Q: What does r²SCAN give for LiAlO2 (P3m1, trigonal)?
A: The E_f is -2.75 eV atom⁻¹.
When LiAlO2 (P41212) is measured, the formation enthalpy is -1190 kJ/mol (298 K, Kubaschewski's thermochemical tables).

Q: What does GGA-PBE give for Sr2HfSnO6 (Fm-3m)?
A: The E_f is -2.75 eV atom⁻¹.

Task: estimate the PET-OMat-S (machine-learned potential) result for Ga7N2P5 (R3m, rhombohedral).
Answer: E_f -0.27 eV atom⁻¹

Task: estimate the GGA-PBEsol result for NbMoSi4 (Cmme, orthorhombic).
Answer: E_f -0.57 eV atom⁻¹